When wolframite-type MgWO4 (+0.5% biaxial strain in the (001) plane) is calculated with HSE06 hybrid DFT, the me* is 2.10 m_0.
We ran HSE06@PBE on GaB3N4 (Imm2) (at 2 GPa) and found that its computed smallest direct gap is 3.546 eV.
When Ag2GeS3 (Cmc21) (+1.6% biaxial strain in the (100) plane) is calculated with HSE06 hybrid DFT, the maximum distance from Ge to its first-shell neighbors is 2.362 Å and the relative change in the (100) interplanar spacing is -1.800 %.
We ran r2SCAN meta-GGA on MgGa2Te4 (No. 97) (at 2 GPa) (remark: doubtful: the gap is so narrow that the bands may be crossed or inverted) and found that its computed smallest direct gap is 0.185 eV.
When Mg2CdS2Te (No. 36) (+4.5% biaxial strain in the (001) plane) is calculated with r2SCANh, the computed smallest direct gap is 3.005 eV.
We ran r2SCAN+rVV10 on Yb2O2S (P-3m1) (at 12 GPa) and found that its volume is 14.2 Å^3/atom.
When TaRu4Al3 (P4/mmm) is calculated with LAK, the ΔEf is -0.83 eV/atom.
We ran LDA+SOC on Mn3TeO6 (R-3) and found that its highest spin moment of any atom is 4.400 Bohr magnetons and its maximum absolute local orbital moment is 0.002 Bohr magnetons.
When Zr5N4 (No. 166) (at 5 GPa) is calculated with r2SCAN meta-GGA, the unit-cell edge length a is 3.218 Å, the length of lattice vector c is 39.59 Å, the ρ is 7.188 g/cm³, the mean distance to the closest neighbouring atom is 2.263 Å, the min. N–1NN distance is 2.239 Å and the maximum distance from N to its first-shell neighbors is 2.300 Å.
We ran vdW-DF-C09 on HfSn2PtS8 (P3m1) (+2.4% biaxial strain in the (0001) plane) and found that its computed energy band gap is 0.63 eV.
We ran N12 on Ti3VC2N2 (No. 166) and found that its ΔEf is -1.16 eV/atom.
When SiNH6F (No. 160) is calculated with RS-DDH, the computed smallest direct gap is 8.786 eV.
We ran r2SCAN meta-GGA on Cs4IrS4 (No. 12) (+3% uniaxial strain along [100]) (remark: not the ground state) and found that its volume is 35.9 Å^3/atom.
We ran PET-OMAD-S (machine-learned potential) on Mo2In2C (P63/mmc) and found that its ΔEf is -0.08 eV/atom.
We ran DFT (PBEsol) on VZnCd2Sn3 (No. 12) (remark: not the ground state) and found that its volume is 21.9 Å^3/atom.
We ran HSE06 hybrid DFT on NaLiZnO2 (P3m1) (-3.6% uniaxial strain along [0001]) and found that its me* is 0.32 m_0.
We ran HSEsol on La5Sc3Sb8 (No. 166) (on the lattice of La5Y3Sb8) and found that its computed energy band gap is 0.00 eV.
We ran DFT-LDA on FeSi (No. 221) (-1% uniaxial strain along [001]) and found that its electronic DOS in a window of about ±0.2 eV centered on the Fermi energy is 0.373 states/eV per atom, its total energy per atom referenced to zero strain is 1.433 meV/atom and its axial stress under uniaxial loading (tensile positive) is -4.499 GPa.
When In4GaAlN6 (No. 143) (+1.5% shear strain between [11-20] and [1-100]) is calculated with DFT (PBEsol), the total energy per atom referenced to zero strain is 0.660 meV/atom and the shearing stress is 1.017 GPa.
When Ge5Se7 (C2/m) is calculated with DFT (PBEsol), the electronic DOS in a window of about ±0.4 eV centered on the Fermi energy is 0.351 states/eV per atom.
We ran MN15-L on MoPt4 (No. 87) and found that its electronic DOS in a window of about ±0.2 eV centered on the Fermi energy is 0.830 states/eV per atom.
We ran PET-OMat-S (machine-learned potential) on DyFe3B2 (No. 191) (+4.5% shear strain between [11-20] and [0001]) and found that its total energy per atom referenced to zero strain is 8.530 meV/atom and its shearing stress is 5.371 GPa.
We ran r2SCAN meta-GGA on NbTa2Fe3 (No. 123) and found that its ΔEf is -0.01 eV/atom.
When Sr2AgAuBi2 (P-4m2) (+1% uniaxial strain along [100]) is calculated with r2SCAN meta-GGA, the volume is 30.6 Å^3/atom.
When Co3Si (No. 194) (+2% uniaxial strain along [0001]) is calculated with r2SCAN meta-GGA, the average transverse strain is -0.431 %.
We ran DFT-LDA on Mg2Ge (P4/nmm) and found that its volume is 19.8 Å^3/atom.
When rutile VO2 (No. 136) (-0.75% uniaxial strain along [110]) is calculated with r2SCAN meta-GGA, the volume is 9.7 Å^3/atom. Experiment gives unstrained VO2 (P42/mnm) a volume of 9.77 Å³/atom (diffraction).
We ran HSE06 hybrid DFT on Lu3CAs (No. 63) and found that its ΔEf is -0.90 eV/atom.
We ran HSE06 hybrid DFT on Zr2TiV6Mn3 (No. 71) (+1% uniaxial strain along [001]) and found that its volume is 14.1 Å^3/atom.
We ran r2SCAN meta-GGA on Ir5Sn2 (P4/mmm) and found that its lowest zone-center optical phonon frequency (negative if imaginary) is 50.25 cm⁻¹.
When SrZrO3 (Cmcm) (at 2.5 GPa) is calculated with HSE06 hybrid DFT, the computed energy band gap is 5.13 eV.
We ran WC on IrCo3Al4 (No. 123) and found that its volume is 11.9 Å^3/atom.